Task: estimate the DFT-r2SCAN result for rhombohedral DySiO (R$\bar{3}$m, rhombohedral).
Answer: mean atomic volume 17.1 Å³ per atom

Q: What does DFT-r2SCAN give for HfGe (Pnma)?
A: The calculated band gap is 0.00 eV.
In experiments on it, the band gap is 0 eV (metallic, no gap).

Task: estimate the DFT-HSE06 result for SrAg2SiS4 (I-42m).
Answer: calculated band gap 1.74 eV
Experimentally, it has a band gap of 2.08 eV (tetragonal Ag2BaGeS4 type, powder, diffuse reflectance).

Task: estimate the r2SCAN+rVV10, against HSE06's band edges result for H in an interstitial position (H$_\text{i}$) in orthorhombic Rb$_{3}$InBi$_{2}$ (Ibam, orthorhombic).
Answer: min(E$_{T}$ − E$_{V}$, E$_{C}$ − E$_{T}$) for the deepest defect level 0.05 eV, donor depth below E$_{c}$ 0.05 eV, acceptor level position above E$_{v}$ 0.58 eV and ΔE$_{form}$(H_i, q = +1) at the VBM 0.79 eV

Q: What does DFT-r2SCAN give for an orthorhombic Y$_{2}$AlH$_{2}$(041) slab (Cmcm, orthorhombic)?
A: The work function is 3.97 eV.

Task: estimate the r2SCAN+rVV10 result for Ca3Au2Bi2 (Cmmm).
Answer: E$_{form}$ -0.86 eV per atom

Task: estimate the DFT-r2SCAN result for orthorhombic La$_{3}$CoO$_{7}$ (Cmcm, orthorhombic).
Answer: bulk modulus B 117 GPa

Q: What does DFT-PBEsol give for Sr3AuZr4(AsO4)8 (P1)?
A: The G is 25 GPa and the E is 64 GPa.

Task: estimate the DFT-r2SCAN result for the (21-31) surface of AcIr3Ga2 (P6/mmm).
Answer: surface energy per unit area 1.67 J m⁻²

Task: estimate the r2SCAN+rVV10 result for imiterite (Ag$_{2}$HgS$_{2}$) (P2$_{1}$/c, monoclinic).
Answer: total magnetic moment per atom 0.00 μ_B/atom

Task: estimate the r2SCAN+rVV10 result for monoclinic Mg$_{4}$ZnSe$_{5}$ (P2$_{1}$, monoclinic).
Answer: total magnetic moment per atom 0.00 μ_B/atom

Task: estimate the DFT-HSE06 result for orthorhombic CoTeO$_{3}$ (cobalt(II) tellurite) (Pnma, orthorhombic).
Answer: total magnetic moment per atom 0.00 μ_B/atom

Task: estimate the r2SCAN+rVV10 result for a monoclinic Ag$_{2}$MgSiSe$_{4}$(032) slab (Pc, monoclinic) (remark: perhaps lowered by a distortion).
Answer: surface energy per unit area 0.43 J m⁻²

Q: What does DFT-r2SCAN give for CaPtCu4 (Cmmm)?
A: The total magnetic moment per atom is 0.00 μ_B/atom.

Task: estimate the DFT-r2SCAN result for a rhombohedral LuCuO$_{2}$(01$\bar{1}$8) slab (R$\bar{3}$m, rhombohedral).
Answer: r²SCAN adsorption energy E$_{ads}$ of molecularly adsorbed H$_{2}$ -0.48 eV

Q: What does band alignment in G0W0 (on r2SCAN's bands) give for a cubic Sc$_{2}$Ti$_{2}$O$_{7}$(110) slab (Fd$\bar{3}$m, cubic) (against: CdTe) (remark: a learned potential puts a cut that couldn't be used 0.70 J/m² lower; the crystal distorts in a learned potential)?
A: The ΔE$_{c}$ relative to CdTe (G0W0, most stable surface) is 2.50 eV, the E$_{v}$(CdTe) − E$_{v}$ (G0W0, lowest-energy facet) is -0.15 eV and the limiting energy barrier from CdTe calculated with one-shot GW is -0.15 eV.

Task: estimate the DFT-r2SCAN result for tetragonal CuGaGeTe$_{4}$ (I$\bar{4}$, tetragonal).
Answer: total magnetic moment per atom 0.00 μ_B/atom

Task: estimate the DFT-r2SCAN result for interstitial Be in LaPd2Al10 (Fmmm) (remark: sensitive to the k-mesh).
Answer: interstitial beryllium binding energy -1.39 eV

Q: What does r2SCAN+rVV10 give for orthorhombic Nb$_{4}$SiTe$_{4}$ (Pbam, orthorhombic)?
A: The G is 20 GPa and the E is 48 GPa.

Task: estimate the DFT-r2SCAN result for a cubic Laves phase SrPd$_{2}$(100) slab (Fd$\bar{3}$m, cubic).
Answer: work function 3.05 eV

Task: estimate the the study of a defect (r2SCAN, along one configuration coordinate) result for a Hg atom occupying a Tl lattice site (Hg$_\text{Tl}$) in orthorhombic CsTlF$_{4}$ (Pbcm, orthorhombic).
Answer: defect Huang-Rhys factor S 22.9 and acceptor emission bandwidth at RT 0.658 eV

Q: What does r2SCAN+rVV10 give for the (100) surface of Co2NbGa (P4/mmm)?
A: The surface energy per unit area is 2.33 J m⁻².

Task: estimate the r2SCAN+rVV10 result for a (001) slab of monoclinic SnH$_{4}$ (tin(IV) hydride) (C2/c, monoclinic).
Answer: surface energy per unit area 0.08 J m⁻²

Q: What does r2SCAN+rVV10 give for diamond cubic elemental silicon (Fd$\bar{3}$m, cubic)?
A: The total magnetic moment per atom is 0.00 μ_B/atom.